First-principles data

When PbBr2 (Pnma) is measured, the density is 6.66 g/cm³ (given as specific gravity).
Q: What does rVV10 give for trigonal PbBr₂ (space group P-3m1)?
A: The mass density is 5.739 g/cm³, the average nearest-neighbor distance ⟨d_NN⟩ is 3.083 angstrom, the unit-cell edge length a is 4.449 angstrom, the unit-cell edge length c is 6.194 angstrom and the minimum distance from Pb to any other atom is 3.083 angstrom.

Q: What does rev-vdW-DF2 give for tetragonal SnMgO₂ (space group P4mm)?
A: The mass density is 4.133 g/cm³, the average nearest-neighbor distance ⟨d_NN⟩ is 2.102 angstrom, the unit-cell edge length a is 3.930 angstrom, the unit-cell edge length c is 13.66 angstrom and the average of the 4 shortest interatomic distances from the Mg site is 1.983 angstrom.

Q: What does PBEsol give for monoclinic GeSiO₄ (space group C2) (remark: doubtful)?
A: The mass density is 2.913 g/cm³, the average nearest-neighbor distance ⟨d_NN⟩ is 1.668 angstrom and the average of the 4 shortest interatomic distances from the Ge site is 1.760 angstrom.

Q: What does PBEsol give for tetragonal RbInS₂ (space group I-42d)?
A: The mass density is 3.702 g/cm³, the average nearest-neighbor distance ⟨d_NN⟩ is 2.664 angstrom, the unit-cell edge length a is 7.362 angstrom, the unit-cell edge length c is 8.752 angstrom and the average of the 4 shortest interatomic distances from the Rb site is 3.259 angstrom.

Task: estimate the PBE result for Co5Pd3Si2Ge2 (space group Pmm2).
Answer: mass density 8.931 g/cm³, average nearest-neighbor distance ⟨d_NN⟩ 2.375 angstrom, unit-cell edge length a 3.967 angstrom, b lattice parameter 5.258 angstrom, unit-cell edge length c 7.268 angstrom and average Pd-site bond length (first coordination sphere) 2.721 angstrom

Task: estimate the rev-vdW-DF2 result for hexagonal NbSeTe (space group P6₃mc).
Answer: mass density 6.764 g/cm³, average nearest-neighbor distance ⟨d_NN⟩ 2.673 angstrom, unit-cell edge length a 3.556 angstrom, unit-cell edge length c 13.43 angstrom and average of the 6 shortest interatomic distances from the Nb site 2.708 angstrom

Q: What does rev-vdW-DF2 give for orthorhombic ScBN₂ (space group Amm2)?
A: The mass density is 3.413 g/cm³, the average nearest-neighbor distance ⟨d_NN⟩ is 1.641 angstrom, the unit-cell edge length a is 4.680 angstrom, the b lattice parameter is 2.856 angstrom, the unit-cell edge length c is 18.30 angstrom and the average of the 3 shortest interatomic distances from the Sc site is 2.065 angstrom.

In experiments on GeO2 (P3221), the density is 4.228 g/cm³ (hexagonal, α-quartz type) and a = 4.987, c = 5.652 Å (alpha-quartz type, 300 K, diffraction).
Task: estimate the PBEsol result for alpha-quartz GeO₂.
Answer: mass density 4.245 g/cm³, average nearest-neighbor distance ⟨d_NN⟩ 1.769 angstrom, unit-cell edge length a 4.980 angstrom, unit-cell edge length c 5.716 angstrom and average of the 4 shortest interatomic distances from the Ge site 1.772 angstrom

Task: estimate the PBE+D3(BJ) result for ScB5N6 (space group Amm2).
Answer: mass density 2.655 g/cm³, average nearest-neighbor distance ⟨d_NN⟩ 1.496 angstrom, unit-cell edge length a 6.099 angstrom, b lattice parameter 2.603 angstrom, unit-cell edge length c 14.42 angstrom and average of the 3 shortest interatomic distances from the Sc site 1.859 angstrom

Q: What does PBE give for tetragonal FeCu₂PtNi₄ (space group P4mm)?
A: The mass density is 10.65 g/cm³, the average nearest-neighbor distance ⟨d_NN⟩ is 2.513 angstrom, the unit-cell edge length a is 3.624 angstrom, the unit-cell edge length c is 7.276 angstrom and the average of the 12 shortest interatomic distances from the Cu site is 2.591 angstrom.

Measurements on Cu2TlS2 (I4/mmm) find a = 3.777, c = 13.379 Å.
Q: What does r²SCAN give for tetragonal Cu₂TlS₂ (space group I4/mmm)?
A: The mass density is 6.834 g/cm³, the average nearest-neighbor distance ⟨d_NN⟩ is 2.535 angstrom, the unit-cell edge length a is 3.761 angstrom, the unit-cell edge length c is 13.59 angstrom and the average of the 4 shortest interatomic distances from the S site is 2.335 angstrom.

Task: estimate the PBEsol result for monoclinic Pb₃Nb₂O₈ (space group C2).
Answer: mass density 7.604 g/cm³, average nearest-neighbor distance ⟨d_NN⟩ 1.984 angstrom, unit-cell edge length a 9.870 angstrom, b lattice parameter 6.318 angstrom, unit-cell edge length c 7.596 angstrom and conventional unit cell angle β 120.4 °

Experimentally, Ta3Si (PTi3 type, P42/n) has a density of 14.11 g/cm³.
Q: What does PBE give for A15 Ta3Si (space group Pm-3n)?
A: The mass density is 14.08 g/cm³, the average nearest-neighbor distance ⟨d_NN⟩ is 2.639 angstrom, the unit-cell edge length a is 5.126 angstrom and the average of the 14 shortest interatomic distances from the Ta site is 2.978 angstrom.

Q: What does PBEsol give for Sn3Ge2C (space group Imm2)?
A: The mass density is 6.040 g/cm³, the average nearest-neighbor distance ⟨d_NN⟩ is 2.257 angstrom, the unit-cell edge length a is 4.026 angstrom, the b lattice parameter is 12.05 angstrom, the unit-cell edge length c is 5.820 angstrom and the average of the 4 shortest interatomic distances from the C site is 2.154 angstrom.

Task: estimate the PBEsol result for Ni2HgGe (space group Fm-3m).
Answer: mass density 11.73 g/cm³, average nearest-neighbor distance ⟨d_NN⟩ 2.619 angstrom, unit-cell edge length a 6.047 angstrom and average of the 8 shortest interatomic distances from the Hg site 2.619 angstrom

Task: estimate the PBE result for tetragonal NbZrWN₃ (space group I4mm).
Answer: mass density 10.24 g/cm³, average nearest-neighbor distance ⟨d_NN⟩ 2.171 angstrom, unit-cell edge length a 3.149 angstrom, unit-cell edge length c 13.40 angstrom and average of the 6 shortest interatomic distances from the W site 2.227 angstrom

In experiments on Mg2Sn (Fm-3m), the density is 3.53 g/cm³ (298 K) and a = 6.75 Å (300 K).
Q: What does PBEsol give for cubic Mg₂Sn?
A: The mass density is 3.620 g/cm³, the average nearest-neighbor distance ⟨d_NN⟩ is 2.921 angstrom, the unit-cell edge length a is 6.746 angstrom and the average of the 8 shortest interatomic distances from the Sn site is 2.921 angstrom.

Measurements on SnOS (phase not stated) find a density of 5.31 g/cm³ (experimental, not X-ray).
Q: What does PBE+D3(BJ) give for tetragonal SnOS (space group P-4m2)?
A: The mass density is 4.920 g/cm³, the average nearest-neighbor distance ⟨d_NN⟩ is 2.207 angstrom, the unit-cell edge length a is 3.642 angstrom, the unit-cell edge length c is 8.488 angstrom and the average of the 4 shortest interatomic distances from the Sn site is 2.207 angstrom.

As measured, Ni (Fm-3m) has a density of 8.9 g/cm³ (cubic, 293 K) and a = 3.524 Å (fcc).
Q: What does PBEsol give for cubic Ni (space group Fm-3m)?
A: The mass density is 9.392 g/cm³, the average nearest-neighbor distance ⟨d_NN⟩ is 2.448 angstrom, the unit-cell edge length a is 3.462 angstrom and the average of the 12 shortest interatomic distances from the Ni site is 2.448 angstrom.

Q: What does r²SCAN give for orthorhombic As₃N₅ (space group Imm2)?
A: The mass density is 5.385 g/cm³, the average nearest-neighbor distance ⟨d_NN⟩ is 1.812 angstrom, the unit-cell edge length a is 2.840 angstrom, the b lattice parameter is 13.72 angstrom, the unit-cell edge length c is 4.665 angstrom and the average As-site bond length (first coordination sphere) is 1.848 angstrom.

Task: estimate the r²SCAN result for trigonal InFeNAs (space group P3m1).
Answer: mass density 6.732 g/cm³, average nearest-neighbor distance ⟨d_NN⟩ 2.085 angstrom, unit-cell edge length a 2.988 angstrom, unit-cell edge length c 8.282 angstrom and average of the 3 shortest interatomic distances from the Fe site 1.802 angstrom

Experiment gives LaCo2B2 (I4/mmm) a = 3.619 Å (298 K).
Q: What does PBEsol give for tetragonal LaCo₂B₂ (space group I4/mmm)?
A: The mass density is 7.183 g/cm³, the average nearest-neighbor distance ⟨d_NN⟩ is 2.187 angstrom, the unit-cell edge length a is 3.565 angstrom, the unit-cell edge length c is 10.13 angstrom and the average of the 4 shortest interatomic distances from the B site is 1.977 angstrom.

Q: What does PBEsol give for tetragonal LuIn₂Si (space group P4/mmm)?
A: The mass density is 8.558 g/cm³, the average nearest-neighbor distance ⟨d_NN⟩ is 2.984 angstrom, the unit-cell edge length a is 4.220 angstrom, the unit-cell edge length c is 4.714 angstrom and the average of the 12 shortest interatomic distances from the Si site is 3.104 angstrom.

Task: estimate the PBE result for monoclinic PbMg₃Se₂Te₂ (space group Pm).
Answer: mass density 4.343 g/cm³, average nearest-neighbor distance ⟨d_NN⟩ 2.705 angstrom, unit-cell edge length a 7.640 angstrom, b lattice parameter 4.503 angstrom, unit-cell edge length c 15.50 angstrom and conventional unit cell angle β 96.24 °

Task: estimate the PBEsol result for Ge2Sc2Se2Te3 (space group Cm).
Answer: mass density 5.533 g/cm³, average nearest-neighbor distance ⟨d_NN⟩ 2.716 angstrom, unit-cell edge length a 12.75 angstrom, b lattice parameter 5.684 angstrom, unit-cell edge length c 8.994 angstrom and conventional unit cell angle β 134.4 °

Task: estimate the PBE result for tetragonal HgCuH₂O₂ (space group P-4m2).
Answer: mass density 7.112 g/cm³, average nearest-neighbor distance ⟨d_NN⟩ 1.475 angstrom, unit-cell edge length a 4.872 angstrom, unit-cell edge length c 2.933 angstrom and average of the 4 shortest interatomic distances from the Hg site 2.456 angstrom

Task: estimate the rev-vdW-DF2 result for SiSeI2 (space group C2/m).
Answer: mass density 4.779 g/cm³, average nearest-neighbor distance ⟨d_NN⟩ 2.531 angstrom, unit-cell edge length a 15.08 angstrom, b lattice parameter 3.593 angstrom, unit-cell edge length c 10.46 angstrom and conventional unit cell angle β 117.7 °

Task: estimate the PBE result for HgMnTe2 (space group P-4m2) (remark: not the ground state).
Answer: mass density 6.217 g/cm³, average nearest-neighbor distance ⟨d_NN⟩ 2.775 angstrom, unit-cell edge length a 4.607 angstrom, unit-cell edge length c 6.426 angstrom and average of the 4 shortest interatomic distances from the Mn site 2.739 angstrom

Task: estimate the PBEsol result for rhombohedral GaAlSb₂ (space group R3m).
Answer: mass density 4.877 g/cm³, average nearest-neighbor distance ⟨d_NN⟩ 2.655 angstrom, unit-cell edge length a 4.346 angstrom, unit-cell edge length c 42.49 angstrom and average of the 4 shortest interatomic distances from the Sb site 2.659 angstrom

Task: estimate the LDA result for CrFe3Ge8 (space group C222).
Answer: mass density 8.182 g/cm³, average nearest-neighbor distance ⟨d_NN⟩ 2.467 angstrom, unit-cell edge length a 4.842 angstrom, b lattice parameter 8.193 angstrom, unit-cell edge length c 8.191 angstrom and average of the 10 shortest interatomic distances from the Cr site 2.486 angstrom

Q: What does PBE give for orthorhombic RbNaSe (space group Cmcm)?
A: The mass density is 2.928 g/cm³, the average nearest-neighbor distance ⟨d_NN⟩ is 2.983 angstrom, the unit-cell edge length a is 6.728 angstrom, the b lattice parameter is 8.642 angstrom, the unit-cell edge length c is 7.313 angstrom and the average of the 2 shortest interatomic distances from the Na site is 2.787 angstrom.

Task: estimate the PBEsol result for hexagonal TiSn (space group P6₃/mmc).
Answer: mass density 5.298 g/cm³, average nearest-neighbor distance ⟨d_NN⟩ 2.696 angstrom, unit-cell edge length a 4.729 angstrom, unit-cell edge length c 5.392 angstrom and average of the 4 shortest interatomic distances from the Ti site 2.713 angstrom